Simulation summary

D022 titanium trialuminide | r2SCAN meta-GGA (remark: doubtful) | 300 K lattice-scattering resistivity along c: 10.09 μΩ-cm [observed: TiAl3 (I4/mmm): resistivity 20 μΩ cm (film, approximate value)]
alpha-Ti (P63/mmc) | DFT (PBEsol) | 300 K lattice-scattering resistivity along c: 50.58 μΩ-cm | total EPC strength λ: 0.651 | electron mean free path at 300 K: 2.528 nm [observed: resistivity 48 μΩ cm (single crystal, along c, 273 K), electron–phonon coupling constant 0.38 (hcp)]